Simulation summary

Nb10Ge7 (P-31m) by r²SCAN => resistivity ρa at T = 300 K 83 micro-ohm cm, ρc(300 K) 92 micro-ohm cm
LaNi₂P₂ (No. 139) by r²SCAN => resistivity ρa at T = 300 K 46 micro-ohm cm, ρc(300 K) 34 micro-ohm cm; vs measured: resistivity = 152 μΩ cm (polycrystal, 300 K, four-probe ac)
Ga₃Ni₂ (No. 164) by r²SCAN => resistivity ρa at T = 300 K 6.2 micro-ohm cm, ρc(300 K) 9.1 micro-ohm cm
Al₂HfPd₄Y (No. 187) by PBEsol+SOC => resistivity ρa at T = 300 K 17 micro-ohm cm, ρc(300 K) 38 micro-ohm cm